PBE predicts that tetragonal LaTaTe (P4/nmm, No. 129) has a lattice parameter a of 4.007 Å, a lattice constant c of 11.07 Å, a ρ of 8.361 g/cc, an average nearest-neighbor distance of 3.054 Å, a shortest La nearest-neighbour distance of 3.164 Å and a maximum distance from La to its first-shell neighbors of 4.007 Å.
PBEsol predicts that orthorhombic W2RhCo5 (Amm2, No. 38) has a lattice parameter a of 4.095 Å, a b lattice parameter of 5.160 Å, a lattice constant c of 8.830 Å, a ρ of 13.62 g/cc, an average nearest-neighbor distance of 2.489 Å and a shortest W nearest-neighbour distance of 2.472 Å.
PBEsol predicts that MgPtAgGa (F-43m) has a lattice parameter a of 6.333 Å, a ρ of 10.38 g/cc, an average nearest-neighbor distance of 2.742 Å, a shortest Pt nearest-neighbour distance of 2.742 Å and a maximum distance from Pt to its first-shell neighbors of 2.742 Å.
PBEsol gives monoclinic TiGe2O6 (C2, No. 5) a lattice parameter a of 9.522 Å, a b lattice parameter of 4.983 Å, a lattice constant c of 5.779 Å, a ρ of 3.503 g/cc, an average nearest-neighbor distance of 1.754 Å and an interaxial angle β in the conventional cell of 91.48 °.
PBE+U gives orthorhombic Ag2MnVF7 (Imma, No. 74) a lattice parameter a of 7.656 Å, a b lattice parameter of 10.84 Å and a lattice constant c of 7.871 Å.
r2SCAN gives TiO2(B) (C2/m) a lattice parameter a of 12.21 Å, a b lattice parameter of 3.744 Å, a lattice constant c of 6.560 Å, a ρ of 3.699 g/cc, an average nearest-neighbor distance of 1.856 Å and an interaxial angle β in the conventional cell of 107.0 °. When it is measured, a = 12.197, b = 3.754, c = 6.535 Å (on the paper's own axes) and the density is 3.73 g/cm³ (TiO2(B), monoclinic).
PBE gives tetragonal Co10B4CTe (I422, No. 97) (-3% (001) biaxial strain) a lattice parameter a of 5.202 Å, a lattice constant c of 10.76 Å, a ρ of 8.807 g/cc, an average nearest-neighbor distance of 2.029 Å, a shortest C nearest-neighbour distance of 2.074 Å and a maximum distance from C to its first-shell neighbors of 2.074 Å.
r2SCAN predicts that hexagonal HfMoCN (P-6, No. 174) (under 4 GPa) has a lattice parameter a of 5.269 Å, a lattice constant c of 5.843 Å, a ρ of 10.65 g/cc, an average nearest-neighbor distance of 2.089 Å, a shortest N nearest-neighbour distance of 2.105 Å and a maximum distance from N to its first-shell neighbors of 2.198 Å.
PBE gives GeSe2 (I-42d) a lattice parameter a of 6.042 Å, a lattice constant c of 9.651 Å, a ρ of 4.347 g/cc, an average nearest-neighbor distance of 2.402 Å, a shortest Se nearest-neighbour distance of 2.402 Å and a maximum distance from Se to its first-shell neighbors of 2.402 Å. In experiments on it, a = 5.731, c = 9.691 Å (powder X-ray diffraction). In experiments on GeSe2 (amorphous), the density is 4.22 g/cm³.
PBE predicts that tetragonal niobium phosphide (NbP) (I4_1md, No. 109) (+1.5% (110) biaxial strain) has a lattice parameter a of 3.358 Å, a lattice constant c of 11.61 Å, a ρ of 6.291 g/cc, an average nearest-neighbor distance of 2.540 Å, a shortest P nearest-neighbour distance of 2.540 Å and a maximum distance from P to its first-shell neighbors of 2.587 Å. As measured, unstrained NbP (tetragonal, I41md) has a density of 6.5 g/cm³ (298 K). As measured, unstrained NbP (β, NbAs type, I41md) has a = 3.334, c = 11.378 Å.
PBE predicts that trigonal Al2InN3 (P-3m1, No. 164) (-1% (0001) biaxial strain) has a lattice parameter a of 2.997 Å, a lattice constant c of 7.541 Å, a ρ of 5.968 g/cc, an average nearest-neighbor distance of 2.099 Å, a shortest Al nearest-neighbour distance of 2.056 Å and a maximum distance from Al to its first-shell neighbors of 2.089 Å.
LDA gives trigonal ordered Ga0.5In0.5Sb (P3m1, No. 156) (-1% (0001) biaxial strain) a lattice parameter a of 4.365 Å, a lattice constant c of 7.329 Å, a ρ of 5.876 g/cc, an average nearest-neighbor distance of 2.663 Å, a shortest Sb nearest-neighbour distance of 2.629 Å and a maximum distance from Sb to its first-shell neighbors of 2.793 Å.
r2SCAN predicts that monoclinic IrCuAl (C2/m, No. 12) has a lattice parameter a of 8.709 Å, a b lattice parameter of 4.214 Å, a lattice constant c of 5.019 Å, a ρ of 11.85 g/cc, an average nearest-neighbor distance of 2.503 Å and an interaxial angle β in the conventional cell of 120.7 °.
PBE+U predicts that orthorhombic DyGdAl (Pnma, No. 62) has a lattice parameter a of 6.560 Å, a b lattice parameter of 5.169 Å and a lattice constant c of 9.525 Å.
PBE+U gives cubic CoZnCr4O8 (F-43m, No. 216) a lattice parameter a of 8.476 Å.
PBEsol gives orthorhombic Ba3B2As4 (P2_12_12_1, No. 19) a lattice parameter a of 4.766 Å, a b lattice parameter of 13.49 Å, a lattice constant c of 16.89 Å, a ρ of 4.483 g/cc, an average nearest-neighbor distance of 2.299 Å and a shortest B nearest-neighbour distance of 1.862 Å.
PBE+U predicts that monoclinic Gd2Os2GaB2 (C2/c, No. 15) has a lattice parameter a of 16.54 Å, a b lattice parameter of 5.989 Å, a lattice constant c of 10.20 Å and an interaxial angle β in the conventional cell of 114.7 °.
PBE gives orthorhombic Ag3Cu3Sn2 (Amm2, No. 38) (ε_[010] = -0.5%, uniaxial) a lattice parameter a of 4.512 Å, a b lattice parameter of 11.74 Å, a lattice constant c of 10.37 Å, a ρ of 9.085 g/cc, an average nearest-neighbor distance of 2.746 Å and a shortest Sn nearest-neighbour distance of 2.761 Å.
PBE predicts that hexagonal ordered PdSe0.5Te0.5 (P-6m2, No. 187) (+2% (0001) biaxial strain) has a lattice parameter a of 4.143 Å, a lattice constant c of 5.614 Å, a ρ of 8.347 g/cc, an average nearest-neighbor distance of 2.769 Å, a shortest Pd nearest-neighbour distance of 2.765 Å and a maximum distance from Pd to its first-shell neighbors of 2.840 Å.
r2SCAN predicts that rhombohedral Ti2Si3C5 (R3m, No. 160) has a lattice parameter a of 3.170 Å, a lattice constant c of 39.39 Å, a ρ of 3.489 g/cc, an average nearest-neighbor distance of 1.924 Å, a shortest C nearest-neighbour distance of 1.861 Å and a maximum distance from C to its first-shell neighbors of 2.092 Å.
rev-vdW-DF2 gives orthorhombic GaAl2BN4 (Pmm2, No. 25) (under 4 GPa) a lattice parameter a of 2.962 Å, a b lattice parameter of 6.203 Å, a lattice constant c of 5.279 Å, a ρ of 3.262 g/cc, an average nearest-neighbor distance of 1.667 Å and a shortest B nearest-neighbour distance of 1.470 Å.
PBE+U gives orthorhombic Cs2AgVO4 (Cmc2_1, No. 36) a lattice parameter a of 6.271 Å, a b lattice parameter of 13.22 Å and a lattice constant c of 8.497 Å.
PBEsol predicts that orthorhombic NbVO4 (Pmn2_1, No. 31) (ε_[010] = +2.25%, uniaxial) has a lattice parameter a of 2.970 Å, a b lattice parameter of 9.577 Å, a lattice constant c of 4.611 Å, a ρ of 5.264 g/cc, an average nearest-neighbor distance of 1.921 Å and a shortest Nb nearest-neighbour distance of 1.867 Å.
PBEsol gives tetragonal NbZrSi2O8 (I-4m2, No. 119) (ε_[001] = +1.2%, uniaxial) a lattice parameter a of 6.571 Å, a lattice constant c of 5.989 Å, a ρ of 4.731 g/cc, an average nearest-neighbor distance of 1.715 Å, a shortest Zr nearest-neighbour distance of 2.130 Å and a maximum distance from Zr to its first-shell neighbors of 2.255 Å.
PBE gives rhombohedral ordered Ge0.1Si0.9 (R3m, No. 160) a lattice parameter a of 3.885 Å, a lattice constant c of 47.56 Å, a ρ of 2.608 g/cc, an average nearest-neighbor distance of 2.371 Å, a shortest Ge nearest-neighbour distance of 2.394 Å and a maximum distance from Ge to its first-shell neighbors of 2.423 Å.
PBEsol gives rhombohedral GaAlB2N4 (R3m, No. 160) a lattice parameter a of 2.865 Å, a lattice constant c of 28.22 Å, a ρ of 4.330 g/cc and an average nearest-neighbor distance of 1.658 Å.
PBEsol gives monoclinic GST-225 (Ge2Sb2Te5) (Cm, No. 8) (+3% (001) biaxial strain) a lattice parameter a of 13.74 Å, a b lattice parameter of 6.160 Å, a lattice constant c of 9.576 Å, a ρ of 6.074 g/cc, an average nearest-neighbor distance of 2.854 Å and a shortest Ge nearest-neighbour distance of 2.750 Å. Experiment gives unstrained Ge2Sb2Te5 (trigonal, P-3m1) a density of 6.35 g/cm³ (single crystal, X-ray density).
PBEsol predicts that tetragonal K2PtH4 (I4/mmm, No. 139) has a lattice parameter a of 5.696 Å, a lattice constant c of 7.687 Å, a ρ of 3.692 g/cc, an average nearest-neighbor distance of 1.982 Å, a shortest K nearest-neighbour distance of 2.807 Å and a maximum distance from K to its first-shell neighbors of 2.807 Å.
PBE+U gives MgCo2Mn2O8 (Imm2) a lattice parameter a of 5.776 Å, a b lattice parameter of 5.837 Å and a lattice constant c of 8.143 Å.
PBE gives δ1-molybdenum mononitride a lattice parameter a of 2.873 Å, a lattice constant c of 2.852 Å, a ρ of 8.954 g/cc and an average nearest-neighbor distance of 2.188 Å. As measured, MoN (P-6m2) has a = 2.87, c = 2.81 Å (Bh). As measured, MoN (hexagonal) has a density of 9.2 g/cm³ (298 K).
PBEsol gives a free-standing 2D crystal of SnZnSSe (uniaxial strain εyy = +1%, y in-plane and ⊥ shortest lattice vector) a lattice parameter a of 3.914 Å, a b lattice parameter of 4.638 Å, an average nearest-neighbor distance of 2.400 Å, a geometric thickness (center to center of the outermost atoms) of 2.611 Å, a shortest S nearest-neighbour distance of 2.278 Å and a maximum distance from S to its first-shell neighbors of 2.278 Å.
PBEsol gives NaBiS2 (I41/amd) (-2% biaxial strain in the (001) plane) a lattice parameter a of 5.509 Å, a lattice constant c of 11.72 Å, a ρ of 5.527 g/cc, an average nearest-neighbor distance of 2.758 Å, a shortest Bi nearest-neighbour distance of 2.758 Å and a maximum distance from Bi to its first-shell neighbors of 2.801 Å.